DFT results

tausonite (SrTiO$_{3}$), substitutional Ni on the Ti site, 1 in 8 by HSE03 -> theoretical largest gap near E$_{F}$ 1.588 eV, theoretical energy gap between occupied and unoccupied states 1.588 eV; vs observed: undoped SrTiO3 (cubic perovskite, Pm-3m): band gap 3.2 eV
GaAl$_{2}$N$_{3}$ (P3m1), neutral N monovacancy (next to 1 Al and 3 Ga), 24-atom cell by PBE0 -> theoretical largest gap near E$_{F}$ 2.040 eV, theoretical energy gap between occupied and unoccupied states 0.000 eV; vs observed: GaAl2N3 (alloy, P63mc): band gap 4.87 eV (film, optical transmittance and reflectance)
Ge$_{4}$STe$_{3}$ (Pm), neutral Ge monovacancy (next to 1 S and 5 Te), 32-atom cell by PBEsol -> theoretical largest gap near E$_{F}$ 0.265 eV, theoretical energy gap between occupied and unoccupied states 0.000 eV
InS, neutral In monovacancy in a sheet, 36-atom cell by HSE06 -> theoretical largest gap near E$_{F}$ 2.052 eV, theoretical energy gap between occupied and unoccupied states 0.188 eV, maximum local spin moment 0.052 μB
InAlN$_{2}$ (Cm), substitutional Si on the N site (next to 3 Al and 1 In), under +1% of biaxial strain in the (10-10) plane (on the ordered crystal's own axes), 1 in 16 by PBEsol+D3 -> theoretical largest gap near E$_{F}$ 0.505 eV, theoretical energy gap between occupied and unoccupied states 0.000 eV; vs observed: Al0.5In0.5N (alloy, wurtzite, P63mc): optical gap 2.56 eV (film, sputtered on sapphire, degenerate n-type 10^20-10^21 cm-3, Burstein-Moss shifted)
2H-MoS$_{2}$ (P6$_{3}$/mmc), substitutional As on the S site, under +1.5% of biaxial strain in the (0001) plane, 1 in 16 by vdW-DF-cx (remark: doubtful) -> theoretical largest gap near E$_{F}$ 0.314 eV
Pb$_{3}$S$_{2}$Se (I4/mmm) by PBE -> theoretical largest gap near E$_{F}$ 0.330 eV, theoretical energy gap between occupied and unoccupied states 0.330 eV
MgCdZnO$_{3}$ (P$\bar{3}$m1) by revTPSS -> theoretical largest gap near E$_{F}$ 0.594 eV, theoretical energy gap between occupied and unoccupied states 0.594 eV
Al$_{3}$InN$_{4}$ (P$\bar{4}$3m), substitutional Fe on the In site, 1 in 4 by HSE06 -> theoretical largest gap near E$_{F}$ 3.495 eV, theoretical energy gap between occupied and unoccupied states 3.495 eV, total spin moment m$_{s}$ of the cell 5 μB, maximum local spin moment 3.995 μB
Ga$_{3}$Al$_{2}$P$_{3}$As$_{2}$ (Cm), substitutional Hg on the Ga site (next to 3 As and 1 P), 16.7% Hg by r²SCAN -> theoretical largest gap near E$_{F}$ 1.279 eV, theoretical energy gap between occupied and unoccupied states 0.000 eV
AlBN$_{2}$ (Cm) by HSE06@PBE -> theoretical largest gap near E$_{F}$ 4.269 eV, theoretical energy gap between occupied and unoccupied states 4.269 eV
MgZnSe$_{2}$ (P3m1), neutral Mg monovacancy, 36-atom cell by PBEsol (remark: doubtful: the moment doesn't fit the electron count, so bands are partly filled on this k-mesh) -> theoretical largest gap near E$_{F}$ 1.455 eV, theoretical energy gap between occupied and unoccupied states 0.000 eV